Simulation summary

V5S4 [I4/m] was studied in r2SCAN meta-GGA, where its density of states within about 0.4 eV of the Fermi level equals 0.594 states/eV per atom. Within WC, the (1 1 0) surface plane of cubic Nb (niobium) [Im-3m, #229] (11.7 Å film) is found to have a work function of 4.94 eV. Experimentally, it has a work function of 4.96 eV (single crystal, (110) face, Kelvin probe force spectroscopy). Within DFT (PBEsol), B1 lead selenide is found to have a lattice constant a of 6.094 Å. Experiment gives it a = 6.124 Å (298 K). Within DFT-LDA, neutral V(Zn) in trigonal MgCd2ZnO4 [P3m1, #156] (32-atom cell, from the pure elements) (remark: doubtful: it includes the strain energy of another functional's geometry) is found to have a formation energy of 6.12 eV. Within DFT (PBEsol), the (10-10) surface of Pt2Al3 [P-3m1] (3.7 Å film) is found to have a density of states within about 0.2 eV of the Fermi level of 0.548 states/eV per atom. tetragonal Li2Ga2SiGe [P-4m2, #115] was studied in DFT (PBEsol) (remark: doubtful), where its mean distance to the nearest neighbour equals 2.556 Å and its mean distance from Si to its 4 nearest neighbours equals 2.547 Å. the monoclinic FePdAs2Se2(1 0 0) surface [P2_1, #4] (5.8 Å film) was studied in DFT (PBEsol) (remark: doubtful), where its electron affinity equals 4.60 eV. Within DFT (PBE), the (10-10) surface plane of hexagonal CsCdBr3 (cesium cadmium bromide) [P6_3/mmc, #194] (6.6 Å film) is found to have an electron affinity of 2.62 eV.